Computed values

With PET-OMat-S (machine-learned potential), we obtain for 9R Li a V/N of 20.0 A^3/atom. Experimentally, it has a volume of 21.06 Å³/atom (20 K, diffraction).
With r2SCAN+SOC, we obtain for Mo$_2$N in #136 a V/N of 12.4 A^3/atom. Experiment gives Mo2N (I41/amd) a volume of 11.76 Å³/atom (diffraction).
Calculations on TaVN$_2$ in #44 with PBEsol yield a formation energy of -1.33 eV per atom.
Calculations on YScSb$_2$ in #123 with PET-OMAD-S (machine-learned potential) yield a bulk modulus B of 65 GPa.
Calculations on HfSiC2 in P3m1 (+1.6% biaxial strain in the (0001) plane, other dimensions held) with PBEsol yield a strain energy per atom of 7.313 meV/atom and an average in-plane stress (σ$_{xx}$ + σ$_{yy}$)/2 (tensile > 0) of 5.795 GPa.
Calculations on Li$_3$Ga$_2$ in #166 with PBEsol yield a product of resistivity and electron mean free path along the c direction of 17.99 10⁻¹⁶ Ω m².
With GFN1-xTB (tight binding), we obtain for zinc-blende BP in #216 (-0.75% biaxial strain in the (110) plane) an electron effective mass of 0.52 m0. When unstrained BP (zincblende, F-43m) is measured, the electron mass is 0.67 m_e (300 K).
With r2SCAN, we obtain for CaRh$_2$P$_2$ in #139 (on the lattice of BaRh2P2) a near-Fermi-level density of states (DOS, window half-width ≈ 0.2 eV) of 0.603 states/eV per atom, an isotropically averaged Drude plasma energy of 4.195 eV, an intraband plasma energy for polarisation parallel to the basal plane of 4.231 eV, a c-axis Drude plasma frequency of 4.121 eV, an orientationally averaged ρλ figure of merit of 14.72 10⁻¹⁶ Ω m² and a ρ$_{0λ}$ within the basal plane of 13.95 10⁻¹⁶ Ω m².
Calculations on ordered Cs$_{0.75}$Rb$_{0.25}$Cl in #221 with PBEsol yield a calculated density of 3.265 g/cm³, a mean nearest-neighbour (NN) spacing of 3.414 Å, a lattice parameter a of 6.828 Å, an average distance from Rb to its 6 nearest neighbors of 3.414 Å and an average distance from Cs to its 6 nearest neighbors of 3.414 Å.
With PBEsol, we obtain for wurtzite AlN (+1% biaxial strain in the (0001) plane) an isotropic aggregate V$_P$ of 10.41 km/s, a S-wave velocity of the polycrystalline material of 6.064 km/s and an elastic-constant Debye temperature T$_D$ of 911.0 K. Experiment gives unstrained AlN (P63mc) a longitudinal speed of sound of 10.72 km/s (typical polycrystalline ceramic, density 3.23 g/cm3) and a Debye temperature of 1150 K (298 K). Experiment gives unstrained AlN (wurtzite, P63mc) a transverse speed of sound of 6333 m/s, or 6.333 km/s.
With HSE06, we obtain for ordered Al$_{0.25}$Ga$_{0.75}$P in #215 a calculated bandgap energy of 2.27 eV.
Calculations on zinc-blende BeS in #216 with GW (G0W0@PBEsol) yield a calculated minimum direct energy gap of 7.184 eV.
Calculations on defect chalcopyrite HgAl$_2$S$_4$ with PBEsol yield a polycrystalline shear modulus in the Voigt-Reuss-Hill approximation of 22.49 GPa, a Hill-averaged Young's modulus of 57.01 GPa, an elastic tensor component C$_{11}$ of 58.93 GPa, an elastic tensor component C$_{12}$ of 27.44 GPa and an elastic tensor component C$_{13}$ of 34.04 GPa.
With PET-MAD-S 1.6 (machine-learned potential), we obtain for anatase TiO2 in I41/amd (+4.5% biaxial strain in the (110) plane) a V/N of 11.8 A^3/atom. As measured, unstrained TiO2 (I41/amd) has a volume of 12.01 Å³/atom (diffraction).
With PET-OMat-S (machine-learned potential), we obtain for zinc-blende AlAs (-1.6% biaxial strain in the (110) plane) a strain energy per atom of 5.331 meV/atom and an average in-plane stress (σ$_{xx}$ + σ$_{yy}$)/2 (tensile > 0) of -2.305 GPa.
With PET-MAD-S 1.6+D3(BJ) (machine-learned potential), we obtain for B$_2$NP in #38 a V/N of 10.5 A^3/atom.
Calculations on ordered Sc$_{0.5}$Al$_{0.5}$N in #156 (+2.4% biaxial strain in the (0001) plane, other dimensions held) with GW (G0W0@PBE) yield a calculated bandgap energy of 3.97 eV.
With r2SCAN, we obtain for AlB2-type ScB2 in P6/mmm (+0.75% shear strain between [11-20] and [1-100]) a near-Fermi-level density of states (DOS, window half-width ≈ 0.2 eV) of 0.281 states/eV per atom, a Fermi-surface average of v$_F$ of 6.306 10⁵ m/s, an isotropically averaged Drude plasma energy of 5.605 eV, an orientationally averaged ρλ figure of merit of 10.45 10⁻¹⁶ Ω m², a strain energy per atom of 0.415 meV/atom and a shear stress τ of 1.760 GPa.
Calculations on CaHg$_2$ in #191 with MS2 yield a calculated bandgap energy of 0.00 eV.
Calculations on D022 TiAl$_3$ (+1.6% uniaxial strain along [001]) with r2SCAN yield a ρ$_{0λ}$ within the basal plane of 14.02 10⁻¹⁶ Ω m², a product of resistivity and electron mean free path along the c direction of 15.74 10⁻¹⁶ Ω m², a strain energy per atom of 2.833 meV/atom and a uniaxial tensile stress (negative in compression) of 3.524 GPa.
With PBE, we obtain for ordered Sc$_{0.5}$Ga$_{0.5}$N in #156 (on the lattice of ScInN2) a bulk modulus B of 82 GPa.
With PBEsol+D3, we obtain for spinel ZnAl$_2$S$_4$ a harmonic mean of the directional hole effective masses of 0.585 m0.
Calculations on cristobalite-type BPO$_4$ in #82 with r2SCAN yield a calculated bandgap energy of 8.19 eV.
With PBEsol, we obtain for hcp Hf in P63/mmc a V/N of 21.6 A^3/atom. Experimentally, it has a volume of 22.38 Å³/atom (diffraction).